Calculations on ilmenite NaBiO₃ (R-3, rhombohedral) with AM05 yield a theoretical largest eigenvalue gap in the neighborhood of the Fermi level of 1.249 eV and a theoretical gap between the highest occupied and lowest unoccupied levels of 1.249 eV. In the lab, NaBiO3 (R-3) shows a band gap of 2.53 eV.
Calculations on SrMgSeTe (R3m, rhombohedral) with HSE06@PBE yield a theoretical largest eigenvalue gap in the neighborhood of the Fermi level of 2.541 eV and a theoretical gap between the highest occupied and lowest unoccupied levels of 2.541 eV.
With PBE0, we obtain for a neutral O vacancy (next to 1 Ti and 2 Zr) in ZrTiO4 (Pmc21) (24-atom cell) a theoretical largest eigenvalue gap in the neighborhood of the Fermi level of 2.729 eV and a theoretical gap between the highest occupied and lowest unoccupied levels of 2.333 eV. Measurements on undoped ZrTiO4 (alloy, Pbcn) find a band gap of 3.65 eV (diffuse reflectance at room temperature).
With PBE, we obtain for a freestanding sheet of CdTiCl₆ a theoretical largest eigenvalue gap in the neighborhood of the Fermi level of 2.022 eV and a theoretical gap between the highest occupied and lowest unoccupied levels of 2.022 eV.
With HSEsol, we obtain for a neutral Sc-on-Y antisite (site 2 of 2) in Y2Sc2InN5 (R3m) (30-atom cell) a theoretical largest eigenvalue gap in the neighborhood of the Fermi level of 1.522 eV and a theoretical gap between the highest occupied and lowest unoccupied levels of 1.522 eV.
With r2SCAN0, we obtain for substitutional phosphorus on the arsenic site (PAs) in BiRu₂AsO₆ (R3, rhombohedral) (1 in 4) a theoretical largest eigenvalue gap in the neighborhood of the Fermi level of 1.841 eV and a theoretical gap between the highest occupied and lowest unoccupied levels of 0.910 eV.
With PBEsol, we obtain for Ga₂AlN₃ (Imm2, orthorhombic) a theoretical largest eigenvalue gap in the neighborhood of the Fermi level of 2.438 eV and a theoretical gap between the highest occupied and lowest unoccupied levels of 2.438 eV. Experimentally, Ga2AlN3 (alloy, P63mc) has a band gap of 4.09 eV (film, photoluminescence peak).
Calculations on Na₄SeSO₈ (F222, orthorhombic) with r2SCAN+D3(BJ)-ATM yield a theoretical largest eigenvalue gap in the neighborhood of the Fermi level of 4.638 eV and a theoretical gap between the highest occupied and lowest unoccupied levels of 4.638 eV.